DFT results

Within DFT (LDA), a (110)-oriented surface of Sc$_5$Ru$_4$Au [P4/mmm] (4.5 Å film) (remark: doubtful: it includes the strain energy of another functional's geometry) is found to have a surface energy per unit area of 2.07 J m-2. Within DFT-PBEsol, Co substituting for Pt (next to 4 Mg and 8 Pt) in MgPt6Bi [P4/mmm] (1 in 24) is found to have a density of states within about 0.4 eV of the Fermi energy of 0.549 states/eV per atom, a spin polarization near the Fermi level of -14.88 %, a net magnetic moment of the simulation cell (spin only) of 2.698 μ_B and a highest spin magnetic moment among all atomic sites of 1.810 μ_B. Al3InGa6P10 [P1] was studied in DFT-r2SCAN, where its direction-averaged hole mass m$_h$ (harmonic mean) equals 0.268 m_e and its excess enthalpy over a mechanical mixture of Imm2 In$_2$Ga$_3$P$_5$ and Imm2 Al$_2$Ga$_3$P$_5$ equals 0.633 meV atom⁻¹. Cr incorporated on the Mo sublattice (next to 6 Se) in NbMo$_3$Se$_4$Te$_4$ [P3m1] (1 in 9) was studied in vdW-DF-cx, where its density of states within about 0.4 eV of the Fermi energy equals 0.365 states/eV per atom and its highest spin magnetic moment among all atomic sites equals 1.153 μ_B. Within DFT-HSE06, CaHBr$_2$ [P$\bar{1}$] is found to have an a of 4.288 Å, a b lattice parameter of 7.430 Å and a c-axis length of 10.06 Å. Fe incorporated on the In sublattice (site 2 of 3) in In$_3$P$_2$As [P$\bar{4}$m2] (1 in 24) was studied in DFT-r2SCAN, where its substitutional energy equals 1.43 eV. A sheet of Sb2S3 [P-1] (2 layers) was studied in HSE12s, where its electron effective mass equals 0.68 m_e. A thin (110)-oriented layer of MnFe$_2$PdNi$_2$ (about 7 Å thick, with Co for the outermost Mn) was studied in DFT-PBEsol, where its density of states within about 0.2 eV of the Fermi energy equals 1.015 states/eV per atom, its spin polarization near the Fermi level equals -65.13 % and its highest spin magnetic moment among all atomic sites equals 3.249 μ_B. A (100)-oriented surface of SnS [I4/m] (11.1 Å film) was studied in HISS, where its electron affinity equals 3.72 eV. Measurements on SnS (orthorhombic (GeS-type, Pnma)) find an electron affinity of 3.78 eV ((100) face, photoemission plus optical absorption). Within DFT-PBEsol, a neutral In vacancy defect in Rh$_2$PtIn [I4/mmm] (32-atom cell, from the pure elements) is found to have a formation energy E$_f$ of 2.95 eV. Ca incorporated on the K sublattice (12-fold site) in K$_4$Ru$_2$OCl$_{10}$ [I4/mmm] (12.5% Ca) was studied in DFT-HSE06, where its net magnetic moment of the simulation cell (spin only) equals 1 μ_B and its highest spin magnetic moment among all atomic sites equals 1.029 μ_B. Within DFT-HSE06, HfNbCS [P$\bar{6}$m2] is found to have a density of states within about 0.4 eV of the Fermi energy of 0.278 states/eV per atom. Within SCAN+rVV10, a (100) film of Mg4Pt2Ga3 (about 14 Å thick (on the ordered crystal's own axes), with Al for the outermost Mg) is found to have a calculated energy band gap of 0.00 eV. Within DFT-HSE06, Mn incorporated on the Ir sublattice in La$_2$IrPd [Fm$\bar{3}$m] (1 in 8) is found to have a substitutional energy of 1.64 eV. A neutral Pb vacancy (site 3 of 3) in Pb5Sn2S7 [P-1] (28-atom cell, from the pure elements) was studied in vdW-DF3-opt2 (remark: doubtful: it includes the strain energy of another functional's geometry), where its formation energy E$_f$ equals 1.77 eV. Within DFT-PBEsol, As incorporated on the O sublattice in ilmenite-type MgTiO$_3$ (1 in 24) is found to have a calculated HOMO-LUMO energy gap ΔE$_{HL}$ of 0.530 eV.